Simulation summary

With PBE+D3(BJ), we obtain for WZrS4 in P-6m2 a modulus of rigidity (Hill average) of 25.48 GPa, a Hill Young's modulus EH of 65.98 GPa, an elastic stiffness constant C11 of 167.4 GPa, an elastic stiffness constant C12 of 72.09 GPa, an elastic stiffness constant C13 of 9.08 GPa and an elastic stiffness constant C33 of 58.78 GPa. With MACE-MPA-0 (machine-learned potential), we obtain for CuZn7O8 in Amm2 a modulus of rigidity (Hill average) of 35.05 GPa, a Hill Young's modulus EH of 96.19 GPa, a Poisson's ratio from the Hill-averaged bulk and shear moduli of 0.372, a vL (polycrystal) of 5.625 km/s, a polycrystalline transverse sound velocity of 2.540 km/s and a Debye temperature from elastic constants of 368.4 K. Calculations on Zn4SSe2Te in Pm with PET-OMat-S+D3(BJ) (machine-learned potential) yield a modulus of rigidity (Hill average) of 26.00 GPa and a Hill Young's modulus EH of 68.35 GPa. With rev-vdW-DF2, we obtain for TlI in Fm-3m a modulus of rigidity (Hill average) of 6.72 GPa, a Hill Young's modulus EH of 17.78 GPa, a relative energy vs. the Cmcm polymorph of 2.94 meV per atom and a Poisson's ratio from the Hill-averaged bulk and shear moduli of 0.323. With PET-OMAD-S (machine-learned potential), we obtain for ZrGeCSi in P3m1 a modulus of rigidity (Hill average) of 39.34 GPa, a Hill Young's modulus EH of 104.1 GPa, an elastic stiffness constant C11 of 179.7 GPa, an elastic stiffness constant C12 of 113.2 GPa, an elastic stiffness constant C13 of 37.14 GPa and an elastic stiffness constant C33 of 163.9 GPa. Calculations on zinc blende CdS in F-43m with LDA yield a modulus of rigidity (Hill average) of 18.74 GPa, a Hill Young's modulus EH of 51.56 GPa, an elastic stiffness constant C11 of 82.67 GPa, an elastic stiffness constant C12 of 62.12 GPa and an elastic stiffness constant C44 of 28.00 GPa. Experimentally, CdS (hexagonal, P63mc) has a shear modulus of 15 GPa (polycrystal, 293 K) and a Young's modulus of 42 GPa (polycrystal, 293 K). Calculations on InAl2AsBi2 in Cm with PET-MAD-S 1.6 (machine-learned potential) yield a modulus of rigidity (Hill average) of 26.05 GPa, a Hill Young's modulus EH of 66.11 GPa, a Poisson's ratio from the Hill-averaged bulk and shear moduli of 0.269, a vL (polycrystal) of 3.710 km/s, a polycrystalline transverse sound velocity of 2.087 km/s and a Debye temperature from elastic constants of 221.0 K. Calculations on GaAs in P6_3mc (in the unit cell of InAs) with PBEsol+D3(BJ) (remark: doubtful) yield a modulus of rigidity (Hill average) of 30.93 GPa, a Hill Young's modulus EH of 66.06 GPa, an elastic stiffness constant C11 of 68.96 GPa, an elastic stiffness constant C12 of 8.49 GPa, an elastic stiffness constant C13 of -1.39 GPa and an elastic stiffness constant C33 of 79.94 GPa. Experimentally, unstrained GaAs (F-43m) has a shear modulus of 46.6 GPa. Experimentally, unstrained GaAs (zincblende, F-43m) has a Young's modulus of 120.4 GPa (isotropic polycrystal average). With EAM (force field), we obtain for PdCo3 in Pmmm a modulus of rigidity (Hill average) of 55.15 GPa, a Hill Young's modulus EH of 149.8 GPa, a Poisson's ratio from the Hill-averaged bulk and shear moduli of 0.358, a vL (polycrystal) of 5.104 km/s, a polycrystalline transverse sound velocity of 2.398 km/s and a Debye temperature from elastic constants of 348.5 K. With PET-OMAD-S+D3(BJ) (machine-learned potential), we obtain for GeHf5N8 in Pm a modulus of rigidity (Hill average) of 47.96 GPa, a Hill Young's modulus EH of 129.6 GPa, a Poisson's ratio from the Hill-averaged bulk and shear moduli of 0.351, a vL (polycrystal) of 4.920 km/s, a polycrystalline transverse sound velocity of 2.357 km/s and a Debye temperature from elastic constants of 321.4 K. With rigid-ion Morse (force field), we obtain for rock-salt CaO in Fm-3m a modulus of rigidity (Hill average) of 65.90 GPa, a Hill Young's modulus EH of 167.1 GPa, an elastic stiffness constant C11 of 269.2 GPa, an elastic stiffness constant C12 of 45.59 GPa, an elastic stiffness constant C44 of 45.59 GPa and a Poisson's ratio from the Hill-averaged bulk and shear moduli of 0.268. When CaO (Fm-3m) is measured, the shear modulus is 80.59 GPa (300 K), the Young's modulus is 200 GPa (ceramic), the C11 is 226.2 GPa (298 K, quoted from Dragoo and Spain), the C12 is 59 GPa (NaCl type, single crystal, 298 K, adiabatic), the C44 is 81 GPa (NaCl type, single crystal, 298 K, adiabatic) and the Poisson's ratio is 0.223 (rock salt, 273 K, Hill average of single-crystal constants, ultrasonic pulse). With GFN1-xTB (tight binding), we obtain for CoSi2 in I4/mmm a modulus of rigidity (Hill average) of 38.42 GPa, a Hill Young's modulus EH of 106.1 GPa and an energy difference ΔE with respect to the fluorite structure of 304.3 meV per atom. When CoSi2 (Fm-3m) is measured, the Young's modulus is 160 GPa. With PBEsol, we obtain for zinc blende Si0.5Ge0.5 a modulus of rigidity (Hill average) of 56.30 GPa, a Hill Young's modulus EH of 137.3 GPa and a relative energy vs. the P3m1 polymorph of -5.81 meV per atom. With PBE, we obtain for ScTaO4 in I-4m2 a modulus of rigidity (Hill average) of 56.36 GPa, a Hill Young's modulus EH of 152.1 GPa, an elastic stiffness constant C11 of 372.8 GPa, an elastic stiffness constant C12 of 95.86 GPa and an elastic stiffness constant C13 of 116.4 GPa. Calculations on ordered Ga0.75In0.25Sb in P-43m with revPBE (remark: doubtful) yield a modulus of rigidity (Hill average) of 22.69 GPa, a Hill Young's modulus EH of 57.63 GPa, an elastic stiffness constant C11 of 64.16 GPa, an elastic stiffness constant C12 of 30.52 GPa, an elastic stiffness constant C44 of 27.73 GPa and a Poisson's ratio from the Hill-averaged bulk and shear moduli of 0.270. Calculations on wurtzite CdSe with Stillinger-Weber (force field) yield a modulus of rigidity (Hill average) of 31.29 GPa, a Hill Young's modulus EH of 78.57 GPa, an elastic stiffness constant C11 of 97.10 GPa, an elastic stiffness constant C12 of 33.84 GPa, an elastic stiffness constant C13 of 29.65 GPa and an elastic stiffness constant C33 of 101.3 GPa. Measurements on it find a shear modulus of 15.3 GPa, a Young's modulus of 50 GPa, a C11 of 74.1 GPa, a C12 of 45.16 GPa (hexagonal, single crystal, 298 K), a C13 of 39.3 GPa (at room temperature, on a single crystal) and a C33 of 84.3 GPa. With PBEsol, we obtain for Al2SiO5 in C2/c a modulus of rigidity (Hill average) of 145.0 GPa, a Hill Young's modulus EH of 362.1 GPa and a relative energy vs. the P-1 polymorph of 53.25 meV per atom. As measured, Al2SiO5 (sillimanite, Pnma) has a shear modulus of 91.5 GPa (single crystal, 298 K, isotropic aggregate value) and a Young's modulus of 235.9 GPa. With PET-OMat-S (machine-learned potential), we obtain for In2BSb3 in Imm2 a modulus of rigidity (Hill average) of 26.11 GPa, a Hill Young's modulus EH of 66.42 GPa, a Poisson's ratio from the Hill-averaged bulk and shear moduli of 0.272, an estimated Vickers hardness (empirical correlation) of 3.943 GPa, a vL (polycrystal) of 3.825 km/s and a polycrystalline transverse sound velocity of 2.141 km/s. With PBE, we obtain for wurtzite InAs a modulus of rigidity (Hill average) of 24.35 GPa, a Hill Young's modulus EH of 62.53 GPa, an elastic stiffness constant C11 of 83.29 GPa, an elastic stiffness constant C12 of 35.26 GPa, an elastic stiffness constant C13 of 25.09 GPa and an elastic stiffness constant C33 of 97.26 GPa. Experimentally, InAs (F-43m) has a Young's modulus of 76 GPa (polycrystal). Experimentally, InAs (zincblende, F-43m) has a shear modulus of 31.4 GPa (isotropic polycrystal average). With PET-MAD-S 1.6+D3(BJ) (machine-learned potential), we obtain for ordered Sc0.5In0.5N in Pna2_1 a modulus of rigidity (Hill average) of 45.93 GPa, a Hill Young's modulus EH of 123.6 GPa, a relative energy vs. the R-3m polymorph of 90.82 meV per atom, a Poisson's ratio from the Hill-averaged bulk and shear moduli of 0.346, a vL (polycrystal) of 6.087 km/s and a polycrystalline transverse sound velocity of 2.955 km/s. With MACE-MPA-0 (machine-learned potential), we obtain for NbNiAl2 in I-4m2 a modulus of rigidity (Hill average) of 34.69 GPa, a Hill Young's modulus EH of 96.50 GPa, an elastic stiffness constant C11 of 186.2 GPa, an elastic stiffness constant C12 of 181.4 GPa, an elastic stiffness constant C13 of 104.7 GPa and an elastic stiffness constant C33 of 190.8 GPa. Calculations on SnMoO4F2 in Pmmm with PET-OMAD-S (machine-learned potential) yield a modulus of rigidity (Hill average) of 69.05 GPa and a Hill Young's modulus EH of 178.7 GPa. With SevenNet-l3i5 (machine-learned potential), we obtain for Mn2Ni4MgSi in R-3m a modulus of rigidity (Hill average) of 32.25 GPa, a Hill Young's modulus EH of 89.05 GPa, an elastic stiffness constant C11 of 225.4 GPa, an elastic stiffness constant C12 of 104.4 GPa, an elastic stiffness constant C13 of 77.52 GPa and an elastic stiffness constant C33 of 169.5 GPa. With PET-OMAD-S (machine-learned potential), we obtain for MgNa2SnSe4 in C2/m a modulus of rigidity (Hill average) of 23.35 GPa, a Hill Young's modulus EH of 58.19 GPa, a Poisson's ratio from the Hill-averaged bulk and shear moduli of 0.246, a vL (polycrystal) of 3.913 km/s, a polycrystalline transverse sound velocity of 2.272 km/s and a Debye temperature from elastic constants of 263.3 K. With PBEsol, we obtain for Sn2Si in P3m1 (remark: doubtful) a modulus of rigidity (Hill average) of 17.03 GPa, a Hill Young's modulus EH of 45.69 GPa, an elastic stiffness constant C11 of 71.17 GPa, an elastic stiffness constant C12 of 48.85 GPa, an elastic stiffness constant C13 of 23.10 GPa and an elastic stiffness constant C33 of 99.43 GPa. Calculations on RhCo3 in P2_1/m with SevenNet-l3i5 (machine-learned potential) yield a modulus of rigidity (Hill average) of 65.05 GPa and a Hill Young's modulus EH of 177.5 GPa. Calculations on trigonal Te in P3121 with MS2 yield a modulus of rigidity (Hill average) of 19.30 GPa, a Hill Young's modulus EH of 45.85 GPa, an elastic stiffness constant C11 of 36.15 GPa, an elastic stiffness constant C12 of 5.36 GPa, an elastic stiffness constant C13 of 23.63 GPa and an elastic stiffness constant C33 of 77.56 GPa. When it is measured, the shear modulus is 15.7 GPa (A8), the Young's modulus is 41.2 GPa (A8), the C11 is 32.57 GPa (trigonal, single crystal, 298 K), the C12 is 8.45 GPa (single crystal), the C13 is 25.7 GPa (trigonal, single crystal, 298 K) and the C33 is 72.2 GPa (trigonal, single crystal). Calculations on Cd4S2SeTe in P3m1 with MACE-MPA-0 (machine-learned potential) yield a modulus of rigidity (Hill average) of 13.66 GPa, a Hill Young's modulus EH of 36.93 GPa, an elastic stiffness constant C11 of 58.93 GPa, an elastic stiffness constant C12 of 34.54 GPa, an elastic stiffness constant C13 of 28.42 GPa and an elastic stiffness constant C33 of 73.75 GPa. With MACE-MPA-0 (machine-learned potential), we obtain for ordered Hf0.75Ti0.25C in Pm-3m a modulus of rigidity (Hill average) of 197.5 GPa, a Hill Young's modulus EH of 475.5 GPa, an elastic stiffness constant C11 of 553.5 GPa, an elastic stiffness constant C12 of 124.8 GPa, an elastic stiffness constant C44 of 187.0 GPa and a Poisson's ratio from the Hill-averaged bulk and shear moduli of 0.204. Calculations on MgZnAl4O8 in F-43m with SevenNet-l3i5 (machine-learned potential) yield a modulus of rigidity (Hill average) of 94.48 GPa, a Hill Young's modulus EH of 242.6 GPa, an elastic stiffness constant C11 of 263.7 GPa, an elastic stiffness constant C12 of 148.8 GPa and an elastic stiffness constant C44 of 131.8 GPa. Calculations on Ni4Bi3Sb in P-3m1 (P-3m1 ordered phase, 50% dissimilar pairs) with MACE-MPA-0 (machine-learned potential) yield a modulus of rigidity (Hill average) of 45.58 GPa, a Hill Young's modulus EH of 117.3 GPa, a largest normal-mode wavenumber at the simulation cell's Brillouin-zone center of 208.5 cm-1, a total-energy difference E − E(ordered P-6m2) of 0.061 meV per atom, a Poisson's ratio from the Hill-averaged bulk and shear moduli of 0.286 and a vL (polycrystal) of 3.808 km/s. With SevenNet-l3i5 (machine-learned potential), we obtain for Ru3Sb in Pm-3m a modulus of rigidity (Hill average) of 44.18 GPa, a Hill Young's modulus EH of 125.3 GPa, an elastic stiffness constant C11 of 300.8 GPa, an elastic stiffness constant C12 of 230.3 GPa, an elastic stiffness constant C44 of 51.38 GPa and a Poisson's ratio from the Hill-averaged bulk and shear moduli of 0.418.